r2SCAN predicts that rutile HfO2 (remark: without LO-TO splitting) has a top optical phonon of 813 cm-1. Measurements on HfO2 (P21/c) find a highest zone-centre phonon of 773 cm⁻¹ (Raman scattering). PBEsol predicts that LaPtIn3 (I4mm) (-1% biaxial strain in the (001) plane) (remark: without LO-TO splitting) has a top optical phonon of 193 cm-1.